First-principles data

We ran GGA-PBEsol on a (0001) slab of Ta2WCo9 (space group R-3m) (18.4 Å slab) and found that its density of states within about 0.2 eV of the Fermi energy is 1.141 states/eV per atom.
We ran vdW-DF-C09 on the (001) surface of RuO2 (space group P42/mnm) (6.2 Å film) and found that its density of states within about 0.2 eV of the Fermi energy is 0.574 states/eV per atom.
When a (001) slab of body-centered tetragonal In (9.1 Å slab) is calculated with optB88-vdW (remark: doubtful), the density of states within about 0.2 eV of the Fermi energy is 0.635 states/eV per atom.
When the (110) surface of CuTe (space group Fm-3m) (7.6 Å film) is calculated with DFT-LDA, the density of states within about 0.2 eV of the Fermi energy is 0.624 states/eV per atom.
When a (110) slab of CsCl-type MgSc (15.1 Å slab) is calculated with DFT-LDA, the density of states within about 0.2 eV of the Fermi energy is 1.467 states/eV per atom.
When a (111) film of NiSi2 (about 9 Å thick, with W for the outermost Si) is calculated with GGA-PBEsol (remark: doubtful), the density of states within about 0.2 eV of the Fermi energy is 0.693 states/eV per atom and the maximum spin magnetic moment on a single atom is 1.167 Bohr magnetons.
We ran GGA-PBEsol on a (110) slab of rock-salt ScS (space group Fm-3m) (3.6 Å slab) and found that its density of states within about 0.2 eV of the Fermi energy is 1.006 states/eV per atom.
We ran GGA-PBE on a (11-20) slab of ordered Ta0.5Nb0.5C (space group R-3m) (7.9 Å slab) and found that its density of states within about 0.2 eV of the Fermi energy is 0.494 states/eV per atom.
When a 2D sheet of MoPI (space group P63mc) (thickness of 4 layers) is calculated with DFT-LDA, the density of states within about 0.2 eV of the Fermi energy is 0.376 states/eV per atom.
When the (10-10) surface of NiAs-type ScTe (space group P63/mmc) (3.5 Å film) is calculated with GGA-PBE, the density of states within about 0.2 eV of the Fermi energy is 1.017 states/eV per atom.
When MoN (space group P63/mmc) is calculated with DFT-LDA, the density of states within about 0.2 eV of the Fermi energy is 0.371 states/eV per atom.
When a (11-20) slab of TiWN (space group P3m1) (7.5 Å slab) is calculated with GGA-PBE, the density of states within about 0.2 eV of the Fermi energy is 0.684 states/eV per atom.
When a (10-10)-oriented slab of Pt2Al3 (around 11 Å in thickness) is calculated with DFT-LDA, the density of states within about 0.2 eV of the Fermi energy is 0.289 states/eV per atom.
When a (110) slab of CoNiSi4 (space group I41/amd) (3.8 Å slab) is calculated with GGA-PBE, the density of states within about 0.2 eV of the Fermi energy is 0.511 states/eV per atom.
We ran GGA-PBEsol on a (11-20) film of BeZrB (about 8 Å thick (on the ordered crystal's own axes), with Mg for the outermost Be) and found that its density of states within about 0.2 eV of the Fermi energy is 0.517 states/eV per atom.
We ran r²SCAN on a (010) slab of PtNiSi2 (space group Pmc21) (11.6 Å slab) and found that its density of states within about 0.2 eV of the Fermi energy is 0.481 states/eV per atom.
When a (100) slab of ordered Zr0.5Ti0.5Si (space group Pmn21) (3.7 Å slab) is calculated with GGA-PBEsol, the density of states within about 0.2 eV of the Fermi energy is 0.742 states/eV per atom.
We ran revPBE on a (0001) slab of Li2AgP (space group P63/mmc) (19.0 Å slab) and found that its density of states within about 0.2 eV of the Fermi energy is 0.071 states/eV per atom.
We ran GGA-PBEsol on a (010) slab of cementite-type Pd3P (7.4 Å slab) and found that its density of states within about 0.2 eV of the Fermi energy is 0.392 states/eV per atom.
We ran GGA-PBE on the (100) surface of PdSeS (space group Pca21) (11.6 Å film) (remark: doubtful) and found that its density of states within about 0.2 eV of the Fermi energy is 0.223 states/eV per atom.
When a (100) slab of PdNiSi2 (space group P21) (13.5 Å slab) is calculated with DFT-LDA, the density of states within about 0.2 eV of the Fermi energy is 0.390 states/eV per atom.
When Si5CGe4 (space group R3m) is calculated with r²SCAN, the density of states within about 0.2 eV of the Fermi energy is 0.063 states/eV per atom.
When a (010) slab of ordered Ba0.5Sr0.5Mg (space group Cm) (4.1 Å slab) is calculated with GGA-PBE, the density of states within about 0.2 eV of the Fermi energy is 1.184 states/eV per atom.
When a (11-20) slab of ordered Hf0.5Ti0.5N (space group P-6m2) (9.2 Å slab) is calculated with GGA-PBEsol, the density of states within about 0.2 eV of the Fermi energy is 0.584 states/eV per atom.
We ran PBE+D3(BJ) on Hf2SSeTe2 (space group Cm) and found that its density of states within about 0.2 eV of the Fermi energy is 0.155 states/eV per atom.
When a (0001) slab of WPb2 (space group P6222) (12.7 Å slab) is calculated with GGA-PBE, the density of states within about 0.2 eV of the Fermi energy is 0.820 states/eV per atom.
We ran GGA-PBEsol on L10 CoPt and found that its density of states within about 0.2 eV of the Fermi energy is 1.100 states/eV per atom, its avg. Fermi velocity v_F is 3.841 10⁵ m/s, its degree of spin polarisation around E_F is -63.92 % and its maximum spin magnetic moment on a single atom is 1.924 Bohr magnetons. Measurements on it find an ordered moment of 1.7 μB (for Co, on a powder).
When a (110) slab of LaAg2 (space group Imma) (10.0 Å slab) is calculated with GGA-PBEsol, the density of states within about 0.2 eV of the Fermi energy is 0.868 states/eV per atom.
When the (10-10) surface of TiSe (space group P63/mmc) (5.8 Å film) is calculated with rev-vdW-DF2 (remark: doubtful), the density of states within about 0.2 eV of the Fermi energy is 0.567 states/eV per atom.
When a (11-20) slab of SbAs (space group R3m) (8.1 Å slab) is calculated with DFT-LDA (remark: doubtful), the density of states within about 0.2 eV of the Fermi energy is 0.107 states/eV per atom.
When a (010) slab of ordered Hf0.5Zr0.5H2 (space group C2/m) (7.0 Å slab) is calculated with DFT-LDA, the density of states within about 0.2 eV of the Fermi energy is 0.372 states/eV per atom.
We ran r²SCAN on a (001) slab of Ni3In2Bi2 (space group C2/m) (15.4 Å slab) and found that its density of states within about 0.2 eV of the Fermi energy is 0.468 states/eV per atom.